Computed values

| compound | symmetry | case | theory | remark | result | lab value |
|---|---|---|---|---|---|---|
| SnGe2N4 | Imma | - | DFT-PBEsol | without LO-TO splitting | highest-frequency Γ mode without LO–TO splitting 776 1/cm | - |
| ordered Mg0.4Cd0.6S0.6Te0.4 | R3m | - | PET-OMat-S+D3(BJ) (machine-learned potential) | - | C44 10.67 GPa; νH 0.370; aggregate compressional wave velocity VP 3.876 km/s; polycrystalline transverse sound velocity 1.760 km/s; Debye temperature from elastic wave velocities 195.1 K | - |
| SnCdK2S4 | I-42m | at 3 GPa | DFT-r2SCAN | - | lowest zone-center optical phonon frequency (negative if imaginary) 71.03 1/cm; ⟨ε∞⟩ 4.822; directionally averaged long-wavelength refractive index 2.196; ne − no 0.273 | - |
| ordered CuTlSe1.5S0.5 | C2 | at 4 GPa | DFT-r2SCAN | - | cell volume per atom 23.3 A^3/atom | - |
| Co3Si | P63/mmc | +2.4% uniaxial strain along [0001] | DFT-HSE06 | without LO-TO splitting | highest-frequency Γ mode without LO–TO splitting 368 1/cm | - |
| WKCsO2F4 | Cm | +3% biaxial strain in the (001) plane | DFT-PBEsol | - | energy relative to the unstrained structure 3.062 meV per atom; average in-plane normal stress (+ tensile, − compressive) 0.732 GPa | - |
| Sn2Ru | I4/mcm | - | r2SCAN+D3(BJ) | - | cell volume per atom 19.3 A^3/atom | volume 19.37 Å³/atom (diffraction) |
| IrV | Pm-3m | - | HSEsol | without LO-TO splitting | highest-frequency Γ mode without LO–TO splitting 200 1/cm | - |
| TiCa4SiO8 | Cmmm | - | DFT-PBEsol | doubtful: the cell and its end members may not have kept one structure | mixing energy relative to Ca2SiO4 and Ca2TiO4 in the I4/mmm structure -21.71 meV per atom | - |
| In2CoSc3 | P4/mmm | -1.2% biaxial strain in the (110) plane | DFT (LDA) | - | largest atomic spin magnetic moment 0.002 Bohr magnetons | - |
| Na6S2Se | I4/mmm | - | PBEsol+U | doubtful | mh* (harmonic average over directions) 0.948 mₑ | - |
| InGa3P2Sb2 | C2 | - | revPBE0 | - | calculated smallest direct gap 1.807 eV | - |
| CdAgSr2 | Amm2 | - | DFT-r2SCAN | - | cell volume per atom 33.7 A^3/atom | - |
| Ti3N2 | R3m | - | PET-MAD-S 1.6 (machine-learned potential) | doubtful: the cell is unstable against strain in DFT | C44 54.08 GPa; νH 0.285; aggregate compressional wave velocity VP 7.934 km/s; polycrystalline transverse sound velocity 4.348 km/s; Debye temperature from elastic wave velocities 644.0 K | - |
| GaZnHfMg | Pmmm | +2.25% biaxial strain in the (010) plane | DFT-r2SCAN | without LO-TO splitting | highest-frequency Γ mode without LO–TO splitting 288 1/cm | - |
| CsNaMoCl6 | P312 | -1.2% biaxial strain in the (0001) plane | DFT-PBEsol | without LO-TO splitting | highest-frequency Γ mode without LO–TO splitting 327 1/cm | - |
| Zn4SnSSe4 | R3m | - | MACE-MPA-0 (machine-learned potential) | - | cell volume per atom 25.1 A^3/atom | - |
| Zr2TiAu | P4/mmm | +0.8% biaxial strain in the (100) plane | EAM (force field) | without LO-TO splitting | highest-frequency Γ mode without LO–TO splitting 228 1/cm | - |
| RaS2 | C2/c | +1.6% biaxial strain in the (001) plane | HISS | - | cell volume per atom 32.3 A^3/atom | - |
| TiTaCo2Ge2 | P4mm | on the lattice of TiTaV2Ge2 | DFT-PBEsol | - | magnetization M 0.05 μB/atom | - |
| Pd4InGaAl4 | C2/m | -3% uniaxial strain along [001], other dimensions held | SOGGA | - | density of states within about 0.2 eV of the Fermi energy 0.246 states/eV per atom; energy relative to the unstrained structure 10.72 meV per atom; uniaxial stress (tension positive) -7.173 GPa | - |
| BaCN2 | R-3m | - | GW (G0W0@r2SCAN) | - | calculated VBM–CBM gap 4.54 eV | - |
| Hf2SiC | P63/mmc | - | BEEF-vdW | - | calculated VBM–CBM gap 0.00 eV | - |
| InAlSiS | Cc | - | DFT (LDA) | doubtful: it includes the strain energy of another functional's geometry | E_f -0.30 eV/atom | - |
| AgAu3 | Pmm2 | - | DFT-PBEsol | - | cell volume per atom 16.9 A^3/atom | - |
| Zn3Hg2MgS6 | P3m1 | - | DFT-HSE06 | - | calculated smallest direct gap 1.838 eV | - |
| BaN6 | Fddd | - | B3LYP+SOC | without LO-TO splitting | highest-frequency Γ mode without LO–TO splitting 2158 1/cm | - |
| 15R-zinc sulphide | - | +3% biaxial strain in the (0001) plane | PET-MAD-S 1.6 (machine-learned potential) | doubtful: a label or description may not fit the structure that was computed | lattice thermal conductivity (κxx + κyy + κzz)/3 at room temperature 22.31 W m⁻¹ K⁻¹; in-plane (⊥ c) lattice thermal conductivity at room temperature 23.87 W m⁻¹ K⁻¹; c-axis lattice thermal conductivity at room temperature 19.20 W m⁻¹ K⁻¹; average lattice thermal conductivity of the isotopically pure crystal at room temperature 23.52 W m⁻¹ K⁻¹ | unstrained ZnS (F-43m): thermal conductivity 27 W/(m K) (m-ZnS grade); unstrained ZnS (sphalerite, F-43m): thermal conductivity 26.6 W/(m K) (single crystal, 273 K); unstrained ZnS (wurtzite, P63mc): thermal conductivity 27 W/(m K) (in the basal plane) |
| CuAu-ordered silver indium diselenide | P-4m2 | - | DFT (LDA) | - | calculated VBM–CBM gap 0.00 eV | AgInSe2 (chalcopyrite, I-42d): band gap 1.24 eV |
| MgIrZn2 | P4/mmm | - | vdW-DF-cx | - | cell volume per atom 14.5 A^3/atom | - |
| Cu3Ga2YO6 | C2/m | - | DFT-PBEsol | doubtful: it relaxed to a cell whose proportions differ from the given one's by over 8% | polycrystalline transverse sound velocity 2.879 km/s; Debye temperature from elastic wave velocities 418.9 K | - |
| CoIrNb | P63/mmc | +1.2% uniaxial strain along [11-20] | DFT-PBEsol | - | cell volume per atom 13.7 A^3/atom | - |